1. ScBrI2 (Cm, monoclinic): BEEF-vdW (remark: without LO-TO splitting) maximum zone-center phonon frequency (no LO-TO splitting) 324 cm⁻¹
2. WAgGa2 (P4/mmm): HSE06 (remark: without LO-TO splitting) maximum zone-center phonon frequency (no LO-TO splitting) 216 cm⁻¹
3. ScYLi2SeS3 (Pm, monoclinic): PBEsol (remark: without LO-TO splitting) maximum zone-center phonon frequency (no LO-TO splitting) 332 cm⁻¹
4. KGeAs (P63mc): PET-OMAD-S (machine-learned potential) (remark: without LO-TO splitting) maximum zone-center phonon frequency (no LO-TO splitting) 256 cm⁻¹
5. Cu2La2Mg2Si3Ge (C2, monoclinic), at the lattice parameters of Mg2La2Ag2Si3Ge: PET-MAD-S 1.6 (machine-learned potential) (remark: without LO-TO splitting) maximum zone-center phonon frequency (no LO-TO splitting) 342 cm⁻¹
6. Mg3Sr2O5 (Immm, orthorhombic), uniaxially strained by -0.8% along [001]: HSE06 (remark: without LO-TO splitting) maximum zone-center phonon frequency (no LO-TO splitting) 628 cm⁻¹
7. WNiO4 (P-1, triclinic): r2SCAN (remark: not the ground state; without LO-TO splitting) maximum zone-center phonon frequency (no LO-TO splitting) 876 cm⁻¹; vs measured: WNiO4 (wolframite, monoclinic P2/c): highest zone-centre phonon = 890 cm⁻¹ (powder, Raman spectroscopy)
8. Mg3GaN (Pm-3m): WC (remark: without LO-TO splitting) maximum zone-center phonon frequency (no LO-TO splitting) 492 cm⁻¹
9. SnMg2Cs4Si (Amm2, orthorhombic): PBEsol (remark: without LO-TO splitting) maximum zone-center phonon frequency (no LO-TO splitting) 349 cm⁻¹
10. BeCdSeTe (Pmm2), +0.5% uniaxial strain along [001]: PBEsol (remark: without LO-TO splitting) maximum zone-center phonon frequency (no LO-TO splitting) 466 cm⁻¹
11. RbPBr6 (C2/m, monoclinic), (001) plane strained biaxially by +1.5%: HSE06 (remark: without LO-TO splitting) maximum zone-center phonon frequency (no LO-TO splitting) 373 cm⁻¹
12. ThCr2Si2-type SrCo2Si2 (I4/mmm), -1% biaxial strain in the (001) plane: HSE06 (remark: without LO-TO splitting) maximum zone-center phonon frequency (no LO-TO splitting) 419 cm⁻¹
13. Ga6Se5S (P3m1, trigonal): PET-OMAD-S+D3(BJ) (machine-learned potential) (remark: without LO-TO splitting) maximum zone-center phonon frequency (no LO-TO splitting) 327 cm⁻¹
14. TiHfN (P4/nmm, tetragonal): PBEsol (remark: without LO-TO splitting) maximum zone-center phonon frequency (no LO-TO splitting) 524 cm⁻¹
15. AlInNb4C2 (P-6m2, hexagonal): MACE-MPA-0 (machine-learned potential) (remark: without LO-TO splitting) maximum zone-center phonon frequency (no LO-TO splitting) 529 cm⁻¹
16. gamma-InSe (R3m, rhombohedral), [1-100]–[11-20] shear strain: +2.25%: LDA (remark: without LO-TO splitting) maximum zone-center phonon frequency (no LO-TO splitting) 230 cm⁻¹; vs measured: unstrained InSe (gamma (layered), R3m): highest zone-centre phonon = 227 cm⁻¹ (Raman)